Within DFT-HSE06, Cs4SnGe8 (Pmn21) is found to have a calculated direct band gap of 2.13 eV and a calculated Eg (with SOC) of 2.12 eV.

The (201) surface of Sr2Al2TiO7 (P-421m) was studied in DFT-r2SCAN, where its surface energy γ equals 1.03 J m-2.

Within DFT-r2SCAN, Cs1 O1 Rb1 (R-3m, no. 166) is found to have an E_form of -1.07 eV/atom.

Within r2SCAN+U, Fe1 O3 Sc1 (P63/mmc, no. 194) is found to have a net magnetization μ₀M with unconstrained spin directions of 0.00 T and a resultant moment per magnetic site with spin orientations relaxed of 0.00 μB.

Ga1 Hf1 O6 Sb1 (P212121, no. 19) was studied in r2SCAN+rVV10, where its density equals 7.74 g/cm³, its E_compound − E_competing phases equals 29 meV/atom and its cohesive energy (E_coh) equals 5.80 eV/atom.

Within DFT-r2SCAN, B2 Mg1 O6 Zr1 (R-3, no. 148) is found to have an E_form of -3.04 eV/atom.

Within r2SCAN+rVV10, La2 Mg1 Pt1 Se5 (P21, no. 4) is found to have a net spin moment of 0.00 Bohr magnetons per atom.

Within DFT-r2SCAN, LaCr3 (P21/m) is found to have a largest atom-resolved magnetic moment of 3.12 μB, a magnetic polarization J of 0.00 T and a modulus of the electron spin polarization P(EF) of 0.00 %.

Ag2 Ca1 S4 W1 (P-1, no. 2) was studied in DFT-r2SCAN, where its volume equals 20.9 A^3/atom.

Within r2SCAN+rVV10, TaMoSe4 (Pmmn) (no spin) is found to have a density of 7.66 g/cm³, a cohesive energy (E_coh) of 5.02 eV/atom and a density of states at the Fermi level of 0.455 per eV per atom.

Within DFT-HSE06, Li2 O5 V3 (P42/m, no. 84) is found to have a calculated energy band gap of 0.46 eV.

Ga1 O4 Y1 Zn1 (P4/nbm, no. 125) was studied in DFT-r2SCAN, where its calculated direct band gap equals 3.57 eV.

Bi14 Fe12 O39 (C2, no. 5) was studied in DFT-HSE06, where its calculated energy band gap equals 2.87 eV.

Within r2SCAN+DMFT at 600 K, paramagnetic, Mo2 O3 (Pbcn, no. 60) is found to have a largest DMFT instantaneous on-site magnetic moment (z component) of 1.61 μB, a largest long-lived local moment along one axis in paramagnetic DMFT of 0.05 μB and a gap in the paramagnetic DMFT spectral function of 0.0 eV.

Within r2SCAN+U, Cr1 O6 Os1 Sr2 (P4/mcc, no. 124) is found to have a largest atom-resolved magnetic moment of 2.30 μB, a magnetic polarization J of 0.00 T and a ferromagnetic stabilization energy relative to the lowest competing magnetic order of -244 meV per magnetic atom. Measurements on Cr1 O6 Os1 Sr2 (R-3) find an ordered moment of 2.03 μB (for Cr, give or take 0.3, at 2 K, by neutron diffraction, on a powder). Measurements on Cr1 O6 Os1 Sr2 (R-3) find a saturation moment per atom of 0.022 μB (polycrystal, 4.5 K, vibrating-sample magnetometry up to 35 T).

Within DFT-HSE06, Al2 F10 N1 O2 Rb3 (Pmm2, no. 25) is found to have a calculated direct band gap of 3.78 eV.

Within r2SCAN+rVV10, rock-salt SrTe (Fm-3m) is found to have a density of 4.83 g/cm³, an E_compound − E_competing phases of -338 meV/atom and a cohesive energy (E_coh) of 4.26 eV/atom. Experimentally, it has a density of 4.83 g/cm³ (rock-salt) and a cohesive energy of 165 kcal/mol.

Within DFT-r2SCAN, C3 Co2 La3 (I4/mmm, no. 139) is found to have a volume of 18.6 A^3/atom.

In1 Si2 Sr1 Ti1 (Cmcm, no. 63) was studied in DFT-r2SCAN, where its E_form equals -0.31 eV/atom.

As6 Mo1 Sn3 (P21, no. 4) was studied in r2SCAN+rVV10, where its volume equals 24.1 A^3/atom.

Cl1 Li1 Lu1 N3 O9 (P1, no. 1) was studied in DFT-HSE06, where its volume equals 16.5 A^3/atom.

Within PBEsol+DMFT at 600 K, paramagnetic, Co1 I2 O9 (P-3c1, no. 165) (double counting: following, kelvin: 600) is found to have a DMFT band gap in the paramagnetic phase of 0.3 eV, a largest long-lived local moment along one axis in paramagnetic DMFT of 1.00 μB and a largest DMFT instantaneous on-site magnetic moment (z component) of 1.55 μB.

As4 Hg1 (P21/c, no. 14) was studied in r2SCAN+rVV10, where its E_form equals 0.05 eV/atom.

CuV2Se4 (Fd-3m) was studied in DFT-r2SCAN, where its density equals 5.67 g/cm³, its E_compound − E_competing phases equals 52 meV/atom, its cohesive energy (E_coh) equals 4.11 eV/atom and its density of states at the Fermi level equals 0.61 per eV per atom.